In the lab, SrCuO2 (Cmcm) at ambient pressure shows a highest zone-centre phonon of 580 cm⁻¹ (single crystal, polarized far-infrared reflectivity fit). PET-MAD-S 1.6 (machine-learned potential) gives SrCuO2 (Cmcm) (at 2.5 GPa) (remark: without LO-TO splitting) a maximum zone-center phonon frequency (no LO-TO splitting) of 582 1/cm.

r2SCAN meta-GGA predicts that AuSbAs2 (I-42d) (remark: without LO-TO splitting) has a maximum zone-center phonon frequency (no LO-TO splitting) of 204 1/cm.

r2SCAN meta-GGA predicts that Rh2PdZn3 (P4/mmm) ((100) in-plane biaxial strain of +1%) (remark: without LO-TO splitting) has a maximum zone-center phonon frequency (no LO-TO splitting) of 223 1/cm.

PET-OMat-S (machine-learned potential) gives NaAlSe2 (P-3m1) (remark: without LO-TO splitting) a maximum zone-center phonon frequency (no LO-TO splitting) of 374 1/cm.